First-principles data

DFT-r2SCAN run on fluorite-type PtGa₂ finished: room-temperature resistivity = 11 micro-ohm cm [observed: resistivity 19.05 μΩ cm (single crystal, 293 K, four-probe)]